crystal	space group	system	functional	remark	result	observed
orthorhombic LiSn₂O₆H₃	Pnma, No. 62	-	r2SCAN+rVV10	-	net magnetic moment μ 0.00 μ_B/atom	-
tetragonal titanium nickel silicide TiNi₂Si₂(116) slab	I4/mmm, No. 139	-	DFT (r2SCAN)	-	work function Φ 4.49 eV	-
orthorhombic intermetallic Hf₉PdZn₃Pb	Amm2, No. 38	-	r2SCAN+rVV10	-	ΔHf -0.25 eV/atom	-
orthorhombic intermetallic YHfNi₂	Amm2, No. 38	-	DFT (r2SCAN)	-	ΔHf -0.37 eV/atom	-
KNdCuWO6	P21	-	hybrid DFT (HSE06)	4f moments left out	site magnetic moment (max.) 0.76 μ_B; saturation magnetic polarisation Js 0.00 T; magnetic energy difference ΔE = E_other − EFM (lowest-energy other order) -5 meV per magnetic atom	-
orthorhombic magnesium zinc beryllium telluride MgZn₂Be₃Te₆	Pna2₁, No. 33	-	r2SCAN+rVV10	-	ρ 5.07 g/cm3; energy above the lowest-energy combination of other phases 24 meV/atom; atomization energy per atom 3.21 eV/atom	-
Ni2Ge	P63/mmc	(10-12) surface, no spin	DFT (r2SCAN)	-	surface energy γ 1.57 J/m²	-
tetragonal vanadium germanide V₅Ge₃	I4/mcm, No. 140	-	DFT (r2SCAN)	-	V/N 13.8 A^3/atom	V5Ge3 (P63/mcm): volume 14.23 Å³/atom (diffraction)
Heusler AlCu₂Sc	-	-	DFT (r2SCAN)	-	B0 119 GPa	-
Ba3NTe	Cmcm	(010) surface	DFT (r2SCAN)	-	work function Φ 1.38 eV	-
SrCa2Ni3Ir3	P2	-	DFT (r2SCAN)	-	ΔHf -0.34 eV/atom	-
tetragonal cobalt chromium oxide CoCr₂O₆	P4₂/mnm, No. 136	-	DFT (r2SCAN)	-	net magnetic moment μ 0.33 μ_B/atom	-
orthorhombic cesium hafnium oxide Cs₂HfO₃(010) slab	Cmce, No. 64	-	r2SCAN+rVV10	-	surface energy γ 0.25 J/m²	-
triclinic scandium hafnium oxide Sc₄Hf₃O₁₂	P1̄, No. 2	-	hybrid DFT (HSE06)	-	calculated E_gap 6.02 eV	-
rhombohedral scandium titanium carbide Sc₄Ti₉C₁₁	R3̄m, No. 166	-	DFT (r2SCAN)	-	ρ 4.35 g/cm3; energy above the lowest-energy combination of other phases 27 meV/atom; atomization energy per atom 6.77 eV/atom; total DOS at the Fermi energy 0.25 per eV per atom	-
3R-AgNiO2	R-3m	-	DFT-PBEsol	-	G-modulus 39 GPa; Young modulus 109 GPa	-
α-calcium pentafluoroaluminate	C2/c, No. 15	-	DFT (r2SCAN)	-	V/N 13.1 A^3/atom	volume 13.09 Å³/atom (diffraction)
triclinic ScY₆GdSi₈O₂₈	P1, No. 1	-	DFT (r2SCAN)	-	ρ 4.18 g/cm3; energy above the lowest-energy combination of other phases 17 meV/atom; atomization energy per atom 6.87 eV/atom	-
LiInSiTeSe3	P1	-	r2SCAN+rVV10	-	ΔHf -0.71 eV/atom	-
monoclinic calcium lanthanum palladium oxide CaLa₂PdO₆(112) slab	P2₁/c, No. 14	-	DFT (r2SCAN)	-	surface energy γ 1.23 J/m²	-
monoclinic MgTi₂O₁₀P₂	P2₁/c, No. 14	-	r2SCAN+rVV10	-	ρ 3.32 g/cm3; energy above the lowest-energy combination of other phases -9 meV/atom; atomization energy per atom 6.11 eV/atom	-
TlBa2SbO6	Fm-3m	-	DFT (r2SCAN)	-	V/N 14.9 A^3/atom	-
CuTiTaO5	Pnma	-	DFT (r2SCAN)	-	net magnetic moment μ 0.00 μ_B/atom	-
ZnInAsTe	Pmn21	-	G0W0 with spin-orbit coupling	-	calculated E_gap 1.15 eV	-
tetragonal intermetallic CuBe₃(100) slab	P4̄m2, No. 115	-	DFT (r2SCAN)	-	surface energy γ 2.39 J/m²	-
Mo8ReS15	Cm	-	r2SCAN+rVV10	-	ΔHf -0.75 eV/atom	-
orthorhombic GaOHF₂(011) slab	Pnma, No. 62	-	DFT (r2SCAN)	perhaps lowered by a distortion	surface energy γ 0.68 J/m²	-
hexagonal lithium carbide LiC₂	P6/mmm, No. 191	-	DFT (r2SCAN)	-	V/N 6.7 A^3/atom	-
cubic intermetallic LiZrPtIn	F4̄3m, No. 216	-	DFT (r2SCAN)	-	G-modulus 70 GPa; Young modulus 177 GPa	-
Lu2Co2O7	Fd-3m	-	DFT (r2SCAN)	-	V/N 10.4 A^3/atom	-
Ta4SnB4	Immm	-	DFT (r2SCAN)	-	ΔHf -0.69 eV/atom	-
Ni3S4	Fd-3m	-	DFT (r2SCAN)	-	calculated E_gap 0.00 eV	-